Simulation summary

Compound & Space group & Case & Theory & Remark & Result & lab value \\
\hline
ZrIrCoAl & F-43m & - & MACE-MPA-0 (machine-learned potential) & without LO-TO splitting & ω$_{max}$(Γ) 282 cm^-1 & - \\
Ge$_{4}$C & No. 160 & +2% biaxial strain in the (0001) plane & optPBE-vdW & - & theoretical band-gap energy 0.0 eV & - \\
AuK$_{2}$Br$_{2}$Cl$_{2}$ & No. 65 & - & HISS+SOC & - & DOS near E$_{F}$ (about ±0.2 eV) 0.439 states/eV per atom & - \\
Fe$_{4}$SbAs & No. 74 & - & r²SCAN & - & magnetic moment per atom 1.8 Bohr magnetons per atom & - \\
MgZnCaBa & No. 216 & - & r²SCAN & doubtful & resistivity ρ at 300 K 74 uOhm cm & - \\
InAgSeS & No. 6 & - & r²SCAN & - & D$_{calc}$ 5.213 g/cm3; ⟨d$_{NN}$⟩ 2.497 Å; unit-cell parameter a 5.922 Å; lattice parameter b 4.239 Å; c lattice constant 8.469 Å; lattice parameter β (conventional cell) 90.69 degrees & - \\
HfZr2Zn3Al6 & C2/m & - & GGA-PBEsol & - & bulk modulus K 113 GPa & - \\
half-Heusler PtTiGe & No. 216 & at 15 GPa & OFR2 & - & theoretical minimum direct band gap 2.077 eV & - \\
tetragonal PTO & No. 99 & +3% shear strain between [110] and [001] & r²SCAN & - & theoretical band-gap energy 2.2 eV & - \\
Be$_{3}$Sn$_{3}$Se$_{4}$Te$_{2}$ & No. 156 & - & r2SCANh & - & theoretical band-gap energy 0.5 eV & - \\
Au$_{2}$SrSi$_{2}$ & No. 139 & - & r²SCAN & - & cell volume per atom 20 Å^3/atom & volume = 19.36 Å³/atom (diffraction) \\
Ir$_{2}$Mo$_{5}$Nb & No. 115 & - & MACE-MPA-0 (machine-learned potential) & - & Voigt–Reuss–Hill shear modulus 81.66 GPa; isotropic Young's modulus in the Voigt–Reuss–Hill (VRH) scheme 218.8 GPa; C11 405.9 GPa; C12 163.5 GPa; C13 144.4 GPa; C33 340.1 GPa & - \\
ZnHgMg$_{2}$Te$_{4}$ & No. 115 & - & GGA-PBEsol & doubtful & ⟨ε$_{∞}$⟩ 8.168; mean κ$_{lat}$ (T = 300 K) 1.811 W/m-K; κ$_{ph}$(300 K) perpendicular to the c axis 2.234 W/m-K; κ$_{ph}$ ∥ c at 300 K 0.963 W/m-K; κ$_{l}$,avg (300 K, no isotope scattering) 1.844 W/m-K; long-wavelength refractive index n$_{∞}$ averaged over polarisation directions 2.858 & - \\
SnGe & No. 164 & - & HSE & - & lowest Γ-point phonon frequency excluding acoustic modes (imaginary reported as negative) 40.87 cm^-1 & - \\
AuPtIrTi & No. 47 & on the lattice of TiIrPtNi & PET-OMat-S (machine-learned potential) & without LO-TO splitting & ω$_{max}$(Γ) 263 cm^-1 & - \\
BiInTi$_{6}$ & No. 187 & - & GGA-PBEsol & - & ΔE$_{f}$ -0.2 eV atom⁻¹ & - \\
Al$_{5}$PSb$_{4}$ & No. 82 & -2.4% biaxial strain in the (001) plane & r²SCAN & - & ΔE vs. the undeformed cell 10.07 meV/atom; average of the two in-plane principal stresses (tension taken as positive) -2.518 GPa & - \\
ZrSSe & No. 156 & +2% biaxial strain in the (0001) plane & r2SCAN+D3(BJ) & - & unit-cell parameter a 3.802 Å; c lattice constant 5.951 Å; D$_{calc}$ 4.509 g/cm3; ⟨d$_{NN}$⟩ 2.620 Å; minimum first-shell distance around Zr 2.576 Å; longest Zr–neighbour distance in the first coordination sphere 2.709 Å & - \\
KHI$_{2}$ & No. 140 & -1.5% biaxial strain in the (001) plane & GGA-PBEsol & - & cell volume per atom 33 Å^3/atom & - \\
Ru$_{2}$CaGeAs & No. 107 & - & GGA-PBEsol & - & theoretical band-gap energy 0.0 eV & - \\
B$_{6}$C & No. 166 & - & r²SCAN & without LO-TO splitting & ω$_{max}$(Γ) 1213 cm^-1 & - \\
Zr$_{2}$Cu & No. 12 & - & r²SCAN & - & DOS near E$_{F}$ (about ±0.2 eV) 0.934 states/eV per atom & - \\
FeCr$_{3}$Mo$_{2}$ & No. 166 & -1.5% uniaxial strain along [11-20] & HSE & without LO-TO splitting & ω$_{max}$(Γ) 361 cm^-1 & - \\
Cs$_{2}$TeF$_{4}$Cl$_{2}$ & No. 139 & - & AM05 & - & m$_{h}$* (harmonic average over directions) 2.982 m_0 & - \\
InBiO2 & P63/mmc & -1.2% biaxial strain in the (11-20) plane & LDA (VWN) & - & DOS near E$_{F}$ (about ±0.2 eV) 0.146 states/eV per atom & - \\
PtRu$_{3}$Lu$_{2}$ & No. 166 & - & BEEF-vdW & - & ΔE$_{f}$ -0.5 eV atom⁻¹ & - \\
Hf4ZnGa & I422 & - & r²SCAN & - & ρ$_{0λ}$ along c 8.822 10⁻¹⁶ Ω m² & - \\
Ag$_{2}$SrS$_{2}$ & No. 164 & - & SevenNet-0 (machine-learned potential) & - & bulk modulus K 56 GPa & - \\
IBr$_{3}$Cl$_{4}$ & No. 6 & - & HSE06+D3(BJ) & doubtful & m$_{h}$* (harmonic average over directions) 0.937 m_0 & - \\
dimanganese phosphide & No. 140 & +2.4% shear strain between [001] and [110] & GGA-PBEsol & - & lowest Γ-point phonon frequency excluding acoustic modes (imaginary reported as negative) 192.8 cm^-1 & - \\
ZnCsAs & No. 187 & - & LAK & - & ΔE$_{f}$ -0.6 eV atom⁻¹ & - \\
Li6PO5F & F-43m & - & BLYP & doubtful: it includes the strain energy of another functional's geometry & ΔE$_{f}$ -2.4 eV atom⁻¹ & - \\